Task: estimate the r2SCAN+D3(BJ)-ATM result for SnO2 (tin dioxide) (Pnma).
Answer: V/N 12 A^3/atom
When SnO2 (P42/mnm) is measured, the volume is 11.92 Å³/atom (diffraction).

Task: estimate the HSE result for KCdSbBr3Cl3 (P1) (remark: doubtful: it includes the strain energy of another functional's geometry).
Answer: excess enthalpy over a mechanical mixture of P312 KCdSbCl6 and P312 KCdSbBr6 0.511 meV per atom

Task: estimate the PET-MAD-S 1.6+D3(BJ) (machine-learned potential) result for chalcopyrite CuBS2.
Answer: V/N 14 A^3/atom

Q: What does r²SCAN give for AgKF6 (R-3m) (at p = 3 GPa) (remark: doubtful: two programs disagree under PBEsol)?
A: The ΔV/V is -9.262 %.

Task: estimate the HSE result for BiHfLaO6 (P312).
Answer: lowest q = 0 optical phonon frequency ν_opt (minus sign if imaginary) 80.86 cm^-1

Task: estimate the TASK result for ordered Cd0.8Mg0.2Te (I-4m2).
Answer: electron effective mass 0.16 m_e

Q: What does HSE give for Al7As2Sb5 (R3m)?
A: The lowest q = 0 optical phonon frequency ν_opt (minus sign if imaginary) is 33.60 cm^-1.

Q: What does PET-OMat-S (machine-learned potential) give for GaLi4Br5 (I4/m)?
A: The formation energy from the elements is -1.4 eV per atom.

Q: What does GGA-PBEsol give for ZnPdLa2 (Amm2) (remark: doubtful)?
A: The electron-phonon resistivity at 300 K is 179 μΩ cm.

Task: estimate the PBEsol+DMFT result for Sn2AuInNi2 (P-4m2).
Answer: largest local d moment surviving at long times in the paramagnet 0.039 μB, largest instantaneous d-shell magnetic moment 0.951 μB and quasi-particle mass in units of the bare band mass 1.163

Q: What does GGA-PBEsol give for Ca3Sr3GeO8 (C2/m)?
A: The calculated bandgap is 2.0 eV.

Task: estimate the SG4 result for ordered Ga0.5Al0.5P0.75Sb0.25 (C2).
Answer: hole conductivity effective mass (directional harmonic mean) 0.233 m_e, polycrystalline shear modulus in the Voigt-Reuss-Hill approximation 41.81 GPa, modulus of elasticity (Hill average) 106.2 GPa, Hill-averaged Poisson ratio 0.270 and hardness (Vickers, empirical estimate) 6.314 GPa

Task: estimate the r2SCAN+D4 result for AlGa4BN6 (R3) (at p = 2 GPa).
Answer: calculated lowest direct bandgap 3.330 eV

Task: estimate the TM result for AlSr3O (Pm-3m).
Answer: calculated bandgap 0.0 eV

Q: What does optB86b-vdW give for ordered Ga0.25Al0.625In0.125N (Pm)?
A: The calculated bandgap is 2.7 eV.

Q: What does WC give for HfK2H6 (P-62m)?
A: The formation energy from the elements is -0.5 eV per atom.

Q: What does r²SCAN give for CuAl2-type NiZr2 (uniaxial [110] strain of +2.25%)?
A: The lowest q = 0 optical phonon frequency ν_opt (minus sign if imaginary) is 121.7 cm^-1.

Q: What does rSCAN give for ZnAu4In3 (P4/mmm) (remark: doubtful: it includes the strain energy of another functional's geometry)?
A: The formation energy from the elements is -0.1 eV per atom.

Task: estimate the vdW-DF2 result for MoWNbO9 (P3m1).
Answer: N(E) within ~0.4 eV of EF 0.415 states/eV per atom and maximum site-projected spin moment 0.002 μB

Q: What does HISS give for AuHf (P4/nmm)?
A: The N(E) within ~0.2 eV of EF is 0.364 states/eV per atom and the Fermi velocity averaged over the Fermi surface is 6.591 10⁵ m/s.

Q: What does MACE-MPA-0+D3(BJ) (machine-learned potential) give for AlAs (aluminum arsenide) (+3.6% shear deformation between [001] and [110])?
A: The energy difference ΔE with respect to the unstrained lattice is 4.509 meV per atom and the τ is 1.762 GPa.

Task: estimate the PET-OMAD-S (machine-learned potential) result for BeSrSbH (P3m1).
Answer: formation energy from the elements -0.6 eV per atom

Task: estimate the r²SCAN result for PdRu2Si2 (P4/mbm).
Answer: formation energy from the elements -0.5 eV per atom

Q: What does HSE give for MgPb4Se2Te3 (R3m)?
A: The V/N is 31 A^3/atom.

Task: estimate the GGA-PBEsol result for RuBaP (P4/nmm).
Answer: ρλ figure of merit for basal-plane transport 22.30 10⁻¹⁶ Ω m², ρ × λ parallel to the c axis 32.20 10⁻¹⁶ Ω m² and Hill-averaged Poisson ratio 0.256

Q: What does PET-OMAD-S (machine-learned potential) give for SnCaS2 (P4/mmm) (remark: without LO-TO splitting)?
A: The ω_max(Γ) is 216 cm^-1.

Task: estimate the vdW-DF2 result for TiZn (P4/mmm).
Answer: N(E) within ~0.4 eV of EF 1.078 states/eV per atom and maximum site-projected spin moment 0.000 μB

Q: What does r2SCAN+D3(BJ) give for SnY2MgO6 (R-3)?
A: The hole conductivity effective mass (directional harmonic mean) is 1.798 m_e.

Task: estimate the GGA-PBEsol result for InAgSe2O8 (C2/m).
Answer: Debye temperature ΘD from the average sound velocity 273.8 K

Task: estimate the spline MEAM (force field) result for Si (silicon) (Ia-3) ((001)-plane biaxial strain: -3%, cell clamped out of plane).
Answer: energy difference ΔE with respect to the unstrained lattice 49.54 meV per atom and average of the two in-plane principal stresses (tension taken as positive) -15.66 GPa

Q: What does HISS give for ordered Zn0.25Hg0.75S (Amm2)?
A: The V/N is 25 A^3/atom.

Task: estimate the GGA-PBEsol result for Bi2BaS2O4 (C2).
Answer: electron effective mass 0.30 m_e